We ran HSE12s on ZnNiAs (P4/nmm, No. 129) and found that its density of states N(E) averaged over approximately EF ± 0.2 eV is 0.275 states/eV per atom.
We ran optPBE-vdW on manganese diboride (Pmmn, No. 59) and found that its density of states N(E) averaged over approximately EF ± 0.2 eV is 0.524 states/eV per atom, its spin polarization around the Fermi energy is -12.52 % and its largest local magnetic moment (spin contribution) is 0.342 Bohr magnetons. In the lab, MnB2 (P6/mmm) shows an ordered moment of 2.6 μB (powder, for Mn, neutron diffraction).
We ran r²SCAN+rVV10 on Zr3Te2 (I4/mmm, No. 139) (ε_biax = +3% in the (001) plane) and found that its density of states N(E) averaged over approximately EF ± 0.2 eV is 0.466 states/eV per atom.
We ran r²SCAN on L21 AlCo2Mn (+1.6% biaxial strain in (110), no Poisson relaxation) and found that its density of states N(E) averaged over approximately EF ± 0.2 eV is 0.588 states/eV per atom, its mean Fermi velocity ⟨vF⟩ is 1.790 10⁵ m/s, its spin polarization around the Fermi energy is 27.43 % and its largest local magnetic moment (spin contribution) is 2.835 Bohr magnetons.
When Pb2Y (I4_1/amd, No. 141) is calculated with DFT-LDA, the density of states N(E) averaged over approximately EF ± 0.2 eV is 0.581 states/eV per atom.
We ran rSCAN on Zr2TiN (Immm, No. 71) and found that its density of states N(E) averaged over approximately EF ± 0.2 eV is 0.667 states/eV per atom and its mean Fermi velocity ⟨vF⟩ is 3.107 10⁵ m/s.
We ran HSE on NiTa3W2 (Cm, No. 8) (at the lattice parameters of W2Mo3Ni) and found that its density of states N(E) averaged over approximately EF ± 0.2 eV is 0.615 states/eV per atom.
When TaHfSTe3 (P3m1, No. 156) is calculated with rVV10, the density of states N(E) averaged over approximately EF ± 0.2 eV is 0.651 states/eV per atom.